DFT results

According to r2SCAN meta-GGA, Y2Ir2O7 [Fd-3m] has an Ir magnetic moment of 0.50 Bohr magnetons. At the r2SCAN meta-GGA level, Sc4Ge2O [I4/mmm, No. 139] shows a Ge magnetic moment of -0.04 Bohr magnetons. At the r2SCAN meta-GGA level, Gd3(SeO3)4F [P6_3mc, No. 186] shows a Gd magnetic moment of 6.89 Bohr magnetons. According to r2SCAN meta-GGA, defect pyrochlore CsW2O6 has a W magnetic moment of 0.23 Bohr magnetons. According to r2SCAN meta-GGA, cubic Laves phase YCo2 [Fd-3m, No. 227] has an Y magnetic moment of -0.33 Bohr magnetons and a Co magnetic moment of 1.47 Bohr magnetons. At the r²SCAN+U level, the copper nickel fluoride CuNiF6 [R-3, No. 148] shows a Cu magnetic moment of -1.18 Bohr magnetons and a Ni magnetic moment of 2.17 Bohr magnetons. According to r²SCAN+rVV10, C12H8CoN10 [C2/m, No. 12] has a Co magnetic moment of 0.93 Bohr magnetons. According to r2SCAN meta-GGA, the zinc fluoride ZnF3 [R-3c, No. 167] has a Zn magnetic moment of 0.30 Bohr magnetons and a F magnetic moment of 0.24 Bohr magnetons. At the r²SCAN+U level, cochromite (CoCr2O4) shows a Co magnetic moment of -2.48 Bohr magnetons and a Cr magnetic moment of 2.45 Bohr magnetons. According to r²SCAN+U, TaVO4 [I41md] has a V magnetic moment of 1.54 Bohr magnetons. Measurements on Ca4IrO6 (R-3c) find an ordered moment of 0.42 μB (for Ir, 4 K, neutron powder diffraction). At the r2SCAN meta-GGA level, the calcium iridium oxide Ca4IrO6 [R-3c, No. 167] shows an Ir magnetic moment of 0.46 Bohr magnetons. According to r2SCAN meta-GGA, the magnesium chromium vanadium sulfide MgCr3VS8 [R3m, No. 160] has a Cr magnetic moment of 2.68 Bohr magnetons and a V magnetic moment of 0.69 Bohr magnetons. At the r2SCAN meta-GGA level, the calcium indium oxide Ca6In2O [Fm-3m, No. 225] shows a Ca magnetic moment of 0.04 Bohr magnetons and an In magnetic moment of 0.16 Bohr magnetons. According to r²SCAN+U, the titanium vanadium oxide TiVO4 [C2/m, No. 12] has a V magnetic moment of 0.72 Bohr magnetons. At the r²SCAN+U level, spinel MnCr2O4 shows a Mn magnetic moment of -4.02 Bohr magnetons and a Cr magnetic moment of 2.44 Bohr magnetons. According to r2SCAN meta-GGA, inverse Heusler Fe2CoGe has a Co magnetic moment of 1.34 Bohr magnetons and a Ge magnetic moment of -0.05 Bohr magnetons. According to r²SCAN+rVV10, AuSiF6 [P-1] has an Au magnetic moment of 0.63 Bohr magnetons. At the r²SCAN+U level, the zinc nickel oxide ZnNi2O4 [I4_1/a, No. 88] shows a Ni magnetic moment of 1.00 Bohr magnetons. According to r2SCAN meta-GGA, the Ti-W compound Ti3W [Fm-3m, No. 225] has a W magnetic moment of -0.42 Bohr magnetons. According to r2SCAN meta-GGA, SrRhF6 [P-1] has a Rh magnetic moment of 0.58 Bohr magnetons. According to r2SCAN meta-GGA, Co2CrGa [Fm-3m] has a Co magnetic moment of 0.85 Bohr magnetons, a Cr magnetic moment of 1.65 Bohr magnetons and a Ga magnetic moment of -0.07 Bohr magnetons. At the r²SCAN+U level, the gallium vanadium oxide Ga4VO8 [C2/m, No. 12] shows a V magnetic moment of 0.82 Bohr magnetons. According to r²SCAN+U+rVV10, the potassium indium molybdenum fluoride K2InMoF6 [Pmmn, No. 59] has a Mo magnetic moment of 1.68 Bohr magnetons.